According to HSE06, Al2Ga2N5Sc (R3m) (+1% biaxial strain in the (0001) plane, other dimensions held) has a calculated energy gap of 3.66 eV.

According to DD-r2SCANH+SOC, Cl6Cs2InLi (P-3m1) (+1.5% uniaxial strain along [1-100]) has a calculated energy gap of 7.17 eV.

At the SG4 level, Cu3Rh2 (R-3m) shows a calculated energy gap of 0.00 eV.

According to HISS, AuAgCl6 (R-3) has a calculated energy gap of 2.22 eV.

At the B3PW91 level, Ba2O6PbPt2Sr (Cm) shows a calculated energy gap of 2.13 eV.

At the LC-ωPBE level, AsGa6NP4 (R3) shows a calculated energy gap of 5.88 eV.

According to HSE06+D3, AgCNO (P21/m) has a calculated energy gap of 4.48 eV.

At the OFR2 level, ordered InP0.8Sb0.2 (Imm2) (-1.2% biaxial strain in the (100) plane) shows a calculated energy gap of 0.29 eV.

At the LC-ωPBE level, palmierite-type O8Sr3V2 (+1.5% biaxial strain in the (10-10) plane) shows a calculated energy gap of 10.77 eV. Measurements on unstrained O8Sr3V2 (R-3m) find a band gap of 3.45 eV (powder, 295 K, UV-visible diffuse reflectance).

According to HSE06, β-Ga2O3 (-2% uniaxial strain along [010]) has a calculated energy gap of 4.26 eV. As measured, unstrained Ga2O3 (C2/m) has a band gap of 4.9 eV (direct).

At the HSE06 level, Ba2O6RhV (Fm-3m) (on the lattice of Ba2RhNbO6) shows a calculated energy gap of 1.69 eV.

At the TPSSh level, zinc-blende Si0.5Ge0.5 (F-43m) (+2.4% biaxial strain in the (110) plane) shows a calculated energy gap of 0.89 eV. Measurements on Si0.5Ge0.5 (alloy, amorphous) find an optical gap of 1.43 eV (film, hydrogenated a-Si,Ge:H, about 50 at.% Ge, magnetron sputtered, Tauc plot).

At the RS-DDH level, Ba2OP2Sr2 (I4/mmm) (+2% biaxial strain in the (001) plane) shows a calculated energy gap of 1.46 eV.

At the HSE06 level, GdSeF (P4/nmm) shows a calculated energy gap of 1.50 eV.

At the HISS+SOC level, Br2OOs (Immm) shows a calculated energy gap of 0.00 eV.

At the HISS+SOC level, Re4S5Se3 (Cm) shows a calculated energy gap of 0.00 eV.

At the HSE06 level, AlAs (P42/mnm) (-1.2% uniaxial strain along [110]) shows a calculated energy gap of 2.00 eV. In experiments on unstrained AlAs (F-43m), the band gap is 2.13 eV (indirect).

According to PBEsol+DMFT, C3V2W (Amm2) has a calculated energy gap of 0.00 eV.

At the r²SCAN level, HfPtSi (F-43m) shows a calculated energy gap of 1.47 eV.

According to r2SCAN+D3(BJ), KGaSSe (R3m) (on the lattice of TlGaSSe) has a calculated energy gap of 0.00 eV.

At the HISS level, Al3BN2P2 (P-4m2) shows a calculated energy gap of 1.41 eV.

According to HSE06, Ru6TaW (P-6m2) has a calculated energy gap of 0.00 eV.

At the HSE06 level, Al3AsSb2 (Imm2) (at 3 GPa) shows a calculated energy gap of 1.59 eV.

At the DD-r2SCANH level, AuKSe2Zn (Cmme) shows a calculated energy gap of 2.77 eV.